Simulation summary

DFT-LDA gives HPbOBr (Pnma) a volume of 17.6 Å³/atom.
PET-OMat-S (machine-learned potential) predicts that TaMoCN (P3m1, no. 156) has a volume of 10.8 Å³/atom.
DFT (PBEsol) predicts that PdCo3 (P-6m2) has a volume of 11.6 Å³/atom.
PBEsol+D3(BJ) gives HgTe (F-43m) a volume of 33.2 Å³/atom. As measured, it has a volume of 33.50 Å³/atom (diffraction).
SevenNet-l3i5 (machine-learned potential) predicts that stishovite (SiO2) (P42/mnm) has a volume of 8.0 Å³/atom. As measured, it has a volume of 7.77 Å³/atom (300 K, diffraction).
MACE-MPA-0 (machine-learned potential) gives 4H-SiC a volume of 10.6 Å³/atom. When SiC (24-layer polytype, R3m) is measured, the volume is 10.37 Å³/atom (diffraction).
DFT (PBEsol) predicts that AlB2-type HfB₂ has a volume of 9.7 Å³/atom. When it is measured, the volume is 9.90 Å³/atom (diffraction).
PET-OMAD-S+D3(BJ) (machine-learned potential) predicts that WPBr (R3m, no. 160) has a volume of 18.1 Å³/atom.
DFT (PBE) gives BeHg₂Zn₂Te₅ (R3m, no. 160) a volume of 31.0 Å³/atom.
GFN1-xTB (tight binding) gives 2H-AlP a volume of 21.5 Å³/atom.
MACE-MPA-0 (machine-learned potential) gives Cd2HgZn2S5 (R3m) a volume of 23.9 Å³/atom.
DFT (PBE) gives ordered Hf₀.₅Ti₀.₅O₂ (Pmc2₁, no. 26) (remark: doubtful) a volume of 18.8 Å³/atom.
SevenNet-0 (machine-learned potential) predicts that W₂MoSi₆ (Fmmm, no. 69) has a volume of 13.7 Å³/atom.
PET-OMAD-S (machine-learned potential) predicts that ordered PdPtCd₄Mg₁.₅Zn₀.₅ (Fmm2, no. 42) has a volume of 17.5 Å³/atom.
rigid-ion Morse (force field) predicts that ordered ZrSn₀.₅Si₀.₅O₄ (P1̄, no. 2) has a volume of 11.4 Å³/atom.
PET-OMat-S (machine-learned potential) predicts that alpha-MgH2 (P42/mnm) has a volume of 10.2 Å³/atom. Measurements on MgH2 (P42/mnm) find a volume of 10.27 Å³/atom (diffraction).